Compound & Space group & System & Theory & Remark & Result & observed \\
\hline
V$_3$Ni$_2$ & I4/mmm & +2% uniaxial strain along [001] & r²SCAN & - & min. optical phonon freq. at Γ (imag. as negative) 113.7 1/cm & - \\
Cd$_2$La$_2$CuAgP$_4$ & Cm & - & r2SCAN+rVV10 & - & formation energy -0.83 eV atom⁻¹ & - \\
VNb2CN2 & I4/mmm & on the lattice of TiNb2CN2 & LAK & - & electronic density of states near the Fermi level (within about 0.2 eV) 0.497 states/eV per atom & - \\
SrAgSCl & P4/nmm & +2.4% uniaxial strain along [001] & AK13 & - & relative permittivity ε$_r$ (electronic contribution, averaged over directions) 4.361; long-wavelength refractive index n$_∞$ averaged over polarisation directions 2.088 & - \\
AgCu2PS4 & Pmn21 & +1.6% biaxial strain in the (001) plane, other dimensions held & HSE06 & - & calculated band gap E$_g$ 2.31 eV & - \\
Sc2S3 & P21/m & - & r²SCAN & - & highest Gamma-point phonon wavenumber of the calculated cell 385.8 1/cm & - \\
BaPb$_4$SnS$_6$ & C2/m & - & SCAN & doubtful: it includes the strain energy of another functional's geometry & formation energy -0.88 eV atom⁻¹ & - \\
Mn5Fe & P-62m & +3.38% shear strain between [11-20] and [1-100] & HSE06 & - & electronic density of states near the Fermi level (within about 0.2 eV) 0.797 states/eV per atom; strain energy per atom 2.278 meV/atom; stress in shear 2.858 GPa & - \\
Hf$_2$GaC & P6$_3$/mmc & - & PBEsol & - & B$_0$ 149 GPa & - \\
ordered Hf$_{0.25}$Zr$_{0.5}$Ti$_{0.25}$O$_2$ & I$\bar{4}$2m & +2% biaxial strain in the (001) plane & GW (G₀W₀@r2SCAN) & - & calculated smallest valence-to-conduction band gap at the same k-point 5.379 eV & - \\
TiCu$_4$Al & Cmmm & - & MS2 & - & electronic density of states near the Fermi level (within about 0.2 eV) 0.286 states/eV per atom & - \\
SnSi$_3$GeO$_9$ & C2 & - & r²SCAN & - & ρ$_{calc}$ 4.264 g/cc; ⟨d$_{NN}$⟩ 1.684 Å; unit-cell edge length a 7.165 Å; lattice parameter b 11.30 Å; lattice constant c 4.433 Å; lattice angle β of the conventional cell 114.4 ° & - \\
SrGeF$_6$ & R$\bar{3}$m & - & PBEsol+U & - & min. optical phonon freq. at Γ (imag. as negative) -27.55 1/cm; relative permittivity ε$_r$ (electronic contribution, averaged over directions) 2.346; long-wavelength refractive index n$_∞$ averaged over polarisation directions 1.532; birefringence n$_∥$ − n$_⊥$ relative to the optic axis 0.035 & - \\
Ga$_2$SbSe & P4/mmm & - & MS-B86bl & - & formation energy -0.14 eV atom⁻¹ & - \\
Ni$_2$Cu$_2$Al & I4/mmm & -2% biaxial strain in the (001) plane & PBEsol & - & min. optical phonon freq. at Γ (imag. as negative) 159.2 1/cm & - \\
ZnAl$_2$O$_4$ spinel & Fd$\bar{3}$m & -3% biaxial strain in the (110) plane & r²SCAN & - & ρ$_{calc}$ 4.804 g/cc; ⟨d$_{NN}$⟩ 1.882 Å; minimum first-shell distance around Al 1.871 Å; longest Al bond length in the first coordination shell 1.911 Å; ε$_{zz}$ (z normal to the (110) plane) 2.190 % & unstrained ZnAl2O4 (gahnite, Fd-3m): density = 4.62 g/cm³ \\
ordered Cs$_{0.25}$Li$_{0.75}$Br & Pm$\bar{3}$m & - & PBEsol & doubtful & hole effective mass m$_h$* harmonically averaged over directions 0.730 mₑ & - \\
Hf$_2$Ni & I4/mcm & - & PET-OMat-S (machine-learned potential) & - & cell volume per atom 17.8 Å3/atom & volume = 17.95 Å³/atom (diffraction) \\
Sc5In3N8 & Pmmm & - & PET-OMAD-S (machine-learned potential) & - & arithmetic mean of the Voigt and Reuss shear moduli 120.6 GPa; modulus of elasticity (Hill average) 298.4 GPa; Hill-averaged Poisson ratio 0.237; polycrystalline longitudinal elastic wave velocity v$_l$ 7.613 km/s; speed of sound (shear waves, polycrystal) 4.467 km/s; elastic Debye temperature θ$_D$ 649.4 K & - \\
Ti$_3$CoIr$_2$Al$_6$ & Cmmm & - & PET-OMat-S (machine-learned potential) & - & speed of sound (shear waves, polycrystal) 3.410 km/s; elastic Debye temperature θ$_D$ 459.6 K & - \\
CoIn2Cu & P4/mmm & - & SCAN & not the ground state & electronic density of states near the Fermi level (within about 0.2 eV) 0.378 states/eV per atom; average band velocity magnitude at E$_F$ 5.728 10⁵ m/s; spin polarisation of the electronic states near the Fermi level -42.18 %; max. atomic spin moment m$_s$ 1.267 Bohr magnetons & - \\
pyrochlore La2Hf2O7 & Fd-3m & - & PBEsol & - & formation energy -3.60 eV atom⁻¹ & - \\
ordered Ta$_{0.5}$Nb$_{0.5}$PtAu$_4$ & C2/m & - & rev-vdW-DF2 & doubtful: it includes the strain energy of another functional's geometry & formation energy -0.08 eV atom⁻¹ & - \\
Ti$_2$InC & P6$_3$/mmc & -2.25% uniaxial strain along [0001] & PET-OMat-S (machine-learned potential) & - & min. optical phonon freq. at Γ (imag. as negative) 68.12 1/cm & - \\